formula & space group & system & theory & remark & V/N [Å³/atom] & observed \\
\hline
trigonal CuVS₂ & P3̄m1 & - & AM05 & not the ground state; doubtful & 14 & - \\
cubic Ce₃Ga & Pm3̄m & - & MACE-MPA-0 (machine-learned potential) & - & 25 & - \\
hexagonal Au₂AlSn & P6̄m2 & -1.5% [0001] uniaxial strain & SCAN & - & 20 & - \\
hexagonal ScTi₆Mo & P6̄m2 & - & DFT-LDA & - & 16 & - \\
CdSbSnI & Pmmn & at 1.5 GPa & PBE+D3(BJ) & - & 29 & - \\
In5P2As3 & R3m & - & PET-OMat-S (machine-learned potential) & - & 28 & - \\
LaB6 & Pm-3m & - & r2SCAN meta-GGA & - & 10 & volume 10.26 Å³/atom (diffraction) \\
monoclinic In₂Ga₄P₅As & Cm & - & DFT (PBEsol) & - & 22 & - \\
hexagonal CsAlSiO₄ & P6₃ & - & r2SCAN meta-GGA & - & 16 & CsAlSiO4 (Pna21): volume 16.22 Å³/atom (diffraction) \\
RhPtCu6 & P-6m2 & +1% biaxial strain in the (10-10) plane & DFT (PBE) & - & 13 & - \\
NaMnO2 & P-1 & - & PET-OMat-S (machine-learned potential) & - & 11 & NaMnO2 (C2/m): volume 10.70 Å³/atom (diffraction) \\
rhombohedral PbCdSeTe & R3m & - & DFT (PBEsol) & - & 28 & - \\
fluorite-type CoSi₂ & - & (001) plane strained biaxially by +3% & SevenNet-0 (machine-learned potential) & - & 13 & unstrained CoSi2 (Fm-3m): volume 12.87 Å³/atom (diffraction) \\
tetragonal Fe₃Co₂Mn & P4/mmm & (001) plane strained biaxially by -2% & PET-OMat-S (machine-learned potential) & - & 11 & - \\
trigonal ScCu₂InO₄ & P3̄m1 & (0001) plane strained biaxially by -1% & DFT (PBE) & - & 14 & - \\
trigonal MoSSe & P3m1 & - & PBE+D3(BJ) & - & 18 & - \\
orthorhombic BiVO₄ & Cmmm & - & DFT (PBEsol) & - & 13 & BiVO4 (Pbcn): volume 13.51 Å³/atom (diffraction) \\
tetragonal Ru₂PtNi & P4/mmm & -1.2% [100] uniaxial strain & PET-OMat-S (machine-learned potential) & - & 14 & - \\
orthorhombic Si₄C₃Ge & Amm2 & - & SevenNet-0 (machine-learned potential) & - & 13 & - \\
monoclinic PtCu₃ & C2/m & (100) plane strained biaxially by -2.25% & MEAM (force field) & - & 12 & - \\
orthorhombic IrRu₃ & Cmmm & at 4 gigapascals & DFT (PBEsol) & - & 14 & - \\
tetragonal Cs₂Sn₂Cl₃Br₃ & P4mm & - & PET-OMat-S (machine-learned potential) & - & 39 & - \\
monoclinic La₁₁CrNi₃Ge₆ & Cm & - & DFT (PBE) & - & 27 & - \\
rock-salt TiC & Fm3̄m & - & GFN1-xTB (tight binding) & - & 10 & volume 10.13 Å³/atom (diffraction) \\
orthorhombic KLaTi₂O₆ & Pmm2 & - & SevenNet-l3i5 (machine-learned potential) & - & 12 & - \\
γ-GaSe & R3m & (0001) plane strained biaxially by +1% & PBE+D3(BJ) & - & 25 & unstrained GaSe (P63/mmc): volume 24.13 Å³/atom (diffraction) \\
MgZnO2 & P3m1 & - & PBEsol+D3(BJ) & - & 12 & - \\
monoclinic LiCrS₂ & C2/m & +1% [001] uniaxial strain & DFT (PBEsol) & - & 15 & unstrained LiCrS2 (P-3m1): volume 15.57 Å³/atom (diffraction) \\
tetragonal HfTiO₄ & P4̄m2 & at 3 gigapascals & r2SCAN meta-GGA & - & 10 & - \\
monoclinic W₂TaGeSi₅ & Cm & - & MACE-MPA-0 (machine-learned potential) & - & 14 & - \\
Mg3CdO4 & Pm-3m & at 6 GPa & DFT (PBEsol) & - & 10 & - \\
trigonal CdSiNSb & P3m1 & -0.75% [11̄00] uniaxial strain & MACE-MPA-0 (machine-learned potential) & - & 22 & - \\